Simulation summary

With DFT (r2SCAN), we obtain for PtCr2WN (P4/mmm) a lattice constant a of 3.948 Å, a lattice constant c of 4.027 Å, a density of 13.14 g/cm³ and a mean distance to the nearest neighbour of 2.146 Å.
Calculations on Bi3Sc4S (Cmmm) with DFT (PBEsol) yield a lowest optical phonon at the zone centre (negative if imaginary) of 55.09 cm⁻¹.
Calculations on InZnBa (C2/m) with PET-OMat-S (machine-learned potential) yield a formation energy of -0.3 eV per atom.
Calculations on YCa2Se3 (P-3m1) with TM yield a volume of 25 Å³ per atom.
With DFT (PBEsol), we obtain for Pb3O4 (Pbam) an electron effective mass of 0.57 electron masses.
Calculations on SrSiOSe2 (P212121) with r2SCANh yield a calculated smallest direct gap of 4.482 eV.
With mBJ, we obtain for CrAgCuO4 (I-4) an electron effective mass of 0.79 electron masses.
With SevenNet-l3i5 (machine-learned potential), we obtain for Al6N5As (R3) a formation energy of -1.0 eV per atom.
With RPA@r2SCAN, we obtain for Cr2CN (Pmma) an energy relative to the P-6m2 order of 4.603 meV/atom.
Calculations on AlGaIn5P7 (R3m) (-2.4% biaxial strain in the (0001) plane) with DFT (r2SCAN) yield a calculated smallest direct gap of 1.154 eV.
With DFT (PBEsol), we obtain for Hf5ZrAlAs2 (Amm2) a volume of 19 Å³ per atom.
Calculations on Na2LiF4 (Fd-3m) with SevenNet-l3i5 (machine-learned potential) yield a shear modulus (Hill average) of 6.49 GPa, a Young's modulus (Hill average) of 18.32 GPa, an elastic constant C11 of 45.93 GPa, an elastic constant C12 of 29.26 GPa, an elastic constant C44 of 5.48 GPa and a Poisson's ratio (Hill average) of 0.412.
With DFT (LDA), we obtain for Pb2Sn2STe3 (P4mm) an onset of strong absorption (10 per μm) of 0.937 eV, a reflectance at 589 nm of 67.09 %, a refractive index at 589 nm of 4.604, a refractive index at 193 nm of 1.179 and an extinction coefficient at 193 nm of 1.643.
With DFT (r2SCAN), we obtain for Mn3V6TiZr2 (Immm) (+1% uniaxial strain along [001], other dimensions held) a mean distance to the nearest neighbour of 2.531 Å, a shortest distance from V to its first shell of neighbours of 2.445 Å and a longest distance from V to its first shell of neighbours of 3.179 Å.
Calculations on VW3S3Se5 (P3m1) with r2SCAN+D3(BJ) yield a density of states within about 0.4 eV of the Fermi level of 0.193 states/eV per atom, a spin polarisation near the Fermi level of -18.94 % and a largest spin moment on one atom of 1.012 μB.
With DFT (PBEsol), we obtain for Mg3Nb6O11 (P-3m1) (-2.25% biaxial strain in the (0001) plane, other dimensions held) (remark: doubtful: the gap is so narrow that the bands may be crossed or inverted) a calculated band gap of 0.1 eV.
With DFT (r2SCAN), we obtain for B4P2BiSb (P3m1) a density of 5.888 g/cm³, a mean distance to the nearest neighbour of 2.068 Å, a lattice constant a of 3.495 Å, a lattice constant c of 11.62 Å and a mean distance from the Bi site to its 4 nearest neighbours of 2.267 Å.
Calculations on Mg3VO4 (Cmmm) with DFT (PBEsol) yield an electron effective mass of 0.36 electron masses.
Calculations on ordered MoTaS2.5Te1.5 (P3m1) with rVV10 (remark: doubtful) yield a density of states within about 0.4 eV of the Fermi level of 0.448 states/eV per atom and a spin polarisation near the Fermi level of -1.99 %.
With revTPSS, we obtain for BaPbSn2O6 (Amm2) an electron effective mass of 0.33 electron masses.
With GFN1-xTB (tight binding), we obtain for ordered Sn0.75Si0.25 (Imm2) (at 0.5 GPa) (remark: doubtful: this method may have relaxed the cell to another structure than the given one) a volume of 29 Å³ per atom.
Calculations on BiZnMgSbN4 (Pc) with DSH (remark: doubtful: the k-points may have missed a band edge, or a crossing of bands) yield a calculated smallest direct gap of 2.361 eV.
With PBEsol+DMFT, we obtain for PdNi4Ag (F-43m) a largest lasting moment of a d shell in the paramagnet of 0.529 μB, a largest instantaneous moment of a d shell of 1.025 μB and a mass enhancement of the quasiparticles of 3.501.
With PBEsol+DMFT, we obtain for CuV2O6 (copper metavanadate) (P-1) (-2.4% biaxial strain in the (001) plane, other dimensions held) a calculated band gap of 2.2 eV.
With PET-MAD-S 1.6 (machine-learned potential), we obtain for Pb7S5Se2 (C2/m) a lowest optical phonon at the zone centre (negative if imaginary) of 34.14 cm⁻¹.
With rev-vdW-DF2, we obtain for COTe (R3m) a volume of 27 Å³ per atom.
Calculations on Mg6Te5Se (C2/m) (-1.2% uniaxial strain along [010]) with LAK yield a hole mass (harmonic mean over directions) of 0.378 m_e, an energy relative to the unstrained cell of 0.994 meV/atom and a uniaxial stress, positive in tension of -1.032 GPa.
With DFT (PBEsol), we obtain for Ga4Fe5Si (P4/mmm) a lowest optical phonon at the zone centre (negative if imaginary) of 86.50 cm⁻¹.
Calculations on Sb2Se2Te (R3m) with rev-vdW-DF2 yield a volume of 29 Å³ per atom. Experimentally, it has a volume of 28.79 Å³/atom (diffraction).
With N12, we obtain for GaIn5Sb5As (P3m1) (+1.5% biaxial strain in the (0001) plane, other dimensions held) an energy relative to the unstrained cell of 4.406 meV/atom and a mean in-plane stress, positive in tension of 1.443 GPa.
With RS-DDH, we obtain for NaSeO4 (P-1) a calculated smallest direct gap of 7.061 eV.
With DFT (LDA), we obtain for HfTeSe4 (P2/m) (remark: doubtful) a hole mass (harmonic mean over directions) of 0.250 m_e.